| Formula | Space group | Method | Volume [Å³/atom] | experimental value |
|---|---|---|---|---|
| PbCu2O2 | C2/c, No. 15 | DFT (PBE) | 15.8 | volume 15.08 Å³/atom (diffraction) |
| Cs2ZnGe3Te8 | P212121, No. 19 | r2SCAN+D3 | 36.4 | volume 35.86 Å³/atom (293 K, diffraction) |
| penroseite (nickel diselenide) | - | DFT (PBEsol) | 16.5 | volume 17.67 Å³/atom (diffraction) |
| Ba3Sr2Ti5O15 | C2/m, No. 12 | MS2 | 12.4 | - |
| post-perovskite calcium iridate | - | r2SCAN meta-GGA | 11.3 | volume 11.29 Å³/atom (2 K, diffraction) |
| CsLiSO4 | Pnma | MS2 | 16.2 | volume 16.19 Å³/atom (diffraction) |
| Y3Sc2Al3O12 | Ia-3d | HSE06+D3 | 11.4 | volume 11.55 Å³/atom (diffraction) |
| rhombohedral bismuth telluride | R-3m, No. 166 | r2SCAN+D4 | 35.4 | volume 33.95 Å³/atom (diffraction) |
| epsilon-Cu3Sn | Cmcm, No. 63 | vdW-DF2 | 17.0 | volume 14.27 Å³/atom (293 K, diffraction) |
| ScNi2 | Fd-3m, No. 227 | revPBE+D3 | 13.0 | volume 13.84 Å³/atom (diffraction) |
| orthorhombic LGSe | - | r2SCAN0 | 23.1 | volume 22.98 Å³/atom (diffraction) |
| pyrochlore yttrium dititanate | - | r2SCAN+D3 | 11.6 | volume 11.70 Å³/atom (293 K, diffraction) |
| α-tin monoxide | P4/nmm, No. 129 | AM05 | 17.6 | volume 18.13 Å³/atom (296 K, diffraction) |
| CsInTe2 | C2/c, No. 15 | DFT (PBE) | 45.8 | volume 42.56 Å³/atom (293 K, diffraction) |
| layered LiVO2 | - | PBE+D3 | 8.4 | - |
| rock-salt AgCl | Fm-3m | PET-OMATPES (a learned potential that was trained on r2SCAN), at its own relaxed structure and not DFT's | 21.3 | volume 21.33 Å³/atom (diffraction) |
| α-PbAlO(BO3) | - | optB86b-vdW | 11.6 | volume 11.33 Å³/atom (diffraction) |
| Pd2Al | Pnma, No. 62 | BLYP | 15.6 | - |
| TlTiO(PO4) (thallium titanyl phosphate) | Pna21, No. 33 | r2SCAN meta-GGA | 13.9 | volume 13.72 Å³/atom (293 K, diffraction) |
| ZrSiS (zirconium silicon sulfide) | P4/nmm, No. 129 | HSE06+D3 | 16.1 | volume 16.86 Å³/atom (diffraction) |
| zinc-blende cadmium selenide | F-43m, No. 216 | r2SCAN+D4 | 28.5 | CdSe (P63mc): volume 28.05 Å³/atom (diffraction) |
| PtS (platinum(II) sulfide) | P42/mmc, No. 131 | HSE06+D3 | 18.0 | volume 18.36 Å³/atom (diffraction) |
| SrMgSnSe4 | Fdd2, No. 43 | r2SCAN meta-GGA | 29.2 | volume 28.47 Å³/atom (293 K, diffraction) |
| defect chalcopyrite zinc gallium selenide | - | rev-vdW-DF2 | 24.2 | - |
| BaGa2Si2O8 | C2/c, No. 15 | B3LYP | 15.2 | volume 14.71 Å³/atom (diffraction) |
| CrSb2 | Pnnm | r2SCAN meta-GGA | 23.5 | volume 22.59 Å³/atom (diffraction) |
| CaC2 (calcium carbide) | I4/mmm, No. 139 | r2SCAN meta-GGA | 15.9 | CaC2 (P-1): volume 16.32 Å³/atom (diffraction) |
| CsCl-type RuGa | - | r2SCAN meta-GGA | 13.5 | volume 13.64 Å³/atom (diffraction) |
| MnNi | P4/mmm | r2SCAN+D4 | 12.4 | volume 11.89 Å³/atom (diffraction) |
| CdI2-type magnesium iodide | P-3m1, No. 164 | rVV10 | 34.9 | volume 34.18 Å³/atom (150 K, diffraction) |
| B32 LiIn | - | BLYP | 21.8 | volume 19.53 Å³/atom (diffraction) |
| NaAlGe | P4/nmm | DFT-LDA | 20.2 | volume 21.46 Å³/atom (diffraction) |